Calculated properties

When AlB2N2As in Fmm2 is calculated with TASK, the theoretical minimum direct band gap is 2.159 eV.
When BaHgIn in C2/m is calculated with r2SCAN, the heat of formation is -0.60 eV per atom.
When C5H13N3O3 in P-1 ((001) in-plane biaxial strain of -1%) is calculated with r2SCAN+rVV10, the average volume per atom is 8.5 A^3/atom. When unstrained C5H13N3O3 (P-1) is measured, the volume is 9.02 Å³/atom (120 K, diffraction).
When PtSCl2 in P-1 ((100) in-plane biaxial strain of +1.2%) is calculated with HSE06, the theoretical energy gap is 2.81 eV.
When Zn4Ag4Bi3Sb in I4mm is calculated with PET-OMAD-S (machine-learned potential) (remark: without LO-TO splitting), the highest optical phonon frequency at Γ is 155 cm-1.
We ran LDA on Ba3Pd2Cd2 in Immm (on the lattice of Ba3Pd2Zn2) and found that its theoretical energy gap is 0.00 eV.
We ran HSEsol on HgIn2O4 in Fd-3m and found that its theoretical minimum direct band gap is 1.601 eV.
When Ba3SiO5 in I4/mcm is calculated with MACE-MPA-0 (machine-learned potential), the average volume per atom is 17.5 A^3/atom. In experiments on it, the volume is 16.62 Å³/atom (diffraction).